Computed values

| Formula | Symmetry | System | Method | Remark | Result | experimental value |
|---|---|---|---|---|---|---|
| face-centered cubic Al | - | - | TPSS | - | average volume per atom 16.1 Å³/atom | volume = 16.60 Å³/atom (diffraction) |
| NbTaW6 | P4/mmm, tetragonal | ε_biax = +1% in the (001) plane | r²SCAN | - | out-of-plane strain normal to (001) -0.725 % | - |
| Ti8MoWNi6 | I4/mmm | - | MACE-MPA-0 (machine-learned potential) | - | average volume per atom 14.2 Å³/atom | - |
| Co3AgAu3 | I4mm | - | EAM (force field) | - | elastic constant C44 62.24 GPa; ν_H 0.385; polycrystalline P-wave velocity 3.839 km s⁻¹; transverse acoustic velocity v_T in polycrystalline form 1.661 km s⁻¹; Debye temperature from elastic constants 229.7 K | - |
| MnCoSn | I4mm | - | HISS | doubtful; without LO-TO splitting | highest optical phonon frequency at Γ 236 1/cm | - |
| CuLuP2Se6 | P-31c, trigonal | - | r²SCAN+D3(BJ) | - | mass density 5.392 g/cm3; mean nearest-neighbour distance 2.302 Å; lattice parameter a 6.411 Å; c-axis lattice parameter 13.40 Å; mean bond length between the Lu site and its 6 nearest neighbours 2.806 Å | - |
| InLa2O2 | I4/mmm, tetragonal | - | HSE | - | mean density of states in a window of roughly ±0.2 eV centred on E_F 0.531 states/eV per atom | - |
| C4Hf5O | R-3m, rhombohedral | - | GGA-PBEsol | - | elastic constant C33 428.8 GPa; elastic constant C44 160.4 GPa; ν_H 0.217; polycrystalline P-wave velocity 5.911 km s⁻¹; transverse acoustic velocity v_T in polycrystalline form 3.555 km s⁻¹; Debye temperature from elastic constants 509.0 K | - |
| Pt5Sn2 | P4/mmm, tetragonal | +2% axial strain in the [110] direction | GGA-PBEsol | - | mean density of states in a window of roughly ±0.2 eV centred on E_F 0.208 states/eV per atom; strain energy 4.146 meV/atom; σ (uniaxial, tension positive) 3.528 GPa | - |
| CdPd2Y3 | P4/mmm, tetragonal | - | r²SCAN | - | mass density 7.151 g/cm3; mean nearest-neighbour distance 3.060 Å; lattice parameter a 3.575 Å; c-axis lattice parameter 10.76 Å; mean bond length between the Cd site and its 14 nearest neighbours 3.384 Å | - |
| IrRu2Ti3 | I4/mmm, tetragonal | - | TPSS | - | mean density of states in a window of roughly ±0.4 eV centred on E_F 0.905 states/eV per atom | - |
| C18H15BrF3NO | P1, triclinic | - | r²SCAN+rVV10 | doubtful: it includes the strain energy of another functional's geometry | formation energy per atom -0.29 eV atom⁻¹ | - |